Computed values

r2SCAN predicts that vacancy-ordered double perovskite K2TiCl6 has an average volume per atom of 26 Å3/atom. In the lab, it shows a volume of 26.08 Å³/atom (diffraction).
HSE06@PBE gives a 2D sheet of 2H-WTe2 (space group P63/mmc) (4 layers) a calculated energy gap of 1.3 eV. Measurements on WTe2 (1T', 6-layer polytype) find a band gap of 0.06 eV (quantum spin Hall monolayer on bilayer graphene/6H-SiC, scanning tunneling spectroscopy).
PET-OMat-S (machine-learned potential) predicts that In5NP2As2 (11-20) (space group R3m) (4.2 Å film) has a γ_surf of 0.3 J m⁻².
MACE-MPA-0 (machine-learned potential) gives a neutral missing Ta atom (3-fold site) in Ta2Nb2C3 (space group R3m) (28-atom cell, from the pure elements) a defect formation energy of 4.2 eV.
rev-vdW-DF2 predicts that ordered W0.5Mo0.5SeTe (space group P3m1) has a lattice parameter a of 3.418 Å and a unit-cell parameter c of 27.17 Å.
HSE03 predicts that defect chalcopyrite CdGa2Se4 (space group I-4) has a calculated energy gap of 2.1 eV. Experimentally, it has a band gap of 2.43 eV (defect chalcopyrite, 298 K).
LDA gives ordered La3AgSi0.5Ge0.5S7 (space group P3) a calculated energy gap of 1.8 eV.
r2SCAN predicts that a substitutional B impurity at the C site (site 2 of 4) in ordered Ta1.5Nb0.5C (space group P2/m) (12.5% B) has a near-Fermi-level density of states (DOS, window half-width ≈ 0.4 eV) of 0.299 states/eV per atom.
PBE0@PBE gives ordered Cd0.5Zn0.5Te (11-20) (space group P3m1) (8.8 Å film) an E_vac − E_CBM of 3.0 eV.
r2SCAN predicts that TaW (0 1 0) (space group Cmme) (11.5 Å film) has a mean nearest-neighbour (NN) spacing of 2.740 Å, a slab thickness between the outermost nuclei of 9.248 Å and a minimum interatomic distance of 2.683 Å.
PBEsol gives TiNbSi4 (space group Pmma) a calculated energy gap of 0.0 eV.
LDA predicts that a neutral Se antisite on the Mo site in TaMoSe4 (space group P-6m2) (24-atom cell) has a near-Fermi-level density of states (DOS, window half-width ≈ 0.4 eV) of 0.520 states/eV per atom.
PBEsol gives a neutral missing N atom (site 1 of 2) in Ti5CN4 (space group C2/m) (30-atom cell) a near-Fermi-level density of states (DOS, window half-width ≈ 0.4 eV) of 0.366 states/eV per atom.
PET-OMAD-S (machine-learned potential) gives a neutral missing C atom (next to 1 Ti and 5 Zr) in ordered Zr0.8Ti0.2C (space group C2/m) (30-atom cell, from the pure elements) a defect formation energy of 1.0 eV.
LAK gives Cs2AgSbI6 (space group P4/mmm) an average volume per atom of 46 Å3/atom.
MACE-MPA-0 (machine-learned potential) gives HfTi2N3 (1 1 0) (space group I4/mmm) (8.7 Å film) a γ_surf of 1.3 J m⁻².
LAK predicts that a neutral Bi-on-S antisite (next to 3 Bi, 2 In and 1 Sb) in a sheet of Bi2InSbS2Te4 (20-atom cell) (remark: doubtful) has a cell spin magnetic moment of 0.146 μB and a highest spin magnetic moment among all atomic sites of 0.032 μB.
PET-OMat-S (machine-learned potential) predicts that L12 Fe3Ni (space group Pm-3m) has an elastic Debye temperature θD of 413.4 K.
LDA gives Sn3CGe2 (11-20) (space group P3m1) (6.1 Å film) an electron work function of 4.8 eV.
PBE gives LiMg2Mn3O8 (space group R3m) a near-Fermi-level density of states (DOS, window half-width ≈ 0.4 eV) of 0.228 states/eV per atom, a spin polarization around the Fermi energy of -77.50 % and a highest spin magnetic moment among all atomic sites of 2.446 μB.
MACE-MPA-0 (machine-learned potential) predicts that Co3Cu2 (space group P-3m1) has a ΔHf of 0.0 eV per atom.
PBEsol predicts that ordered AlP0.25As0.75 (space group Pmm2) has a speed of sound (shear waves, polycrystal) of 3.517 km/s and an elastic Debye temperature θD of 412.6 K.
PBE+D3(BJ) gives a sheet of δ-GaSe (space group P63mc) (4 layers) an ionisation energy of 5.2 eV. As measured, GaSe (P-6m2) has an ionisation energy of 5.4 eV (ultraviolet photoemission in ultrahigh vacuum).
r2SCAN gives neutral F in an interstitial position in ordered Ge0.25Si0.75O2 (space group C2) (24-atom cell, from the pure elements) a defect formation energy of 0.4 eV.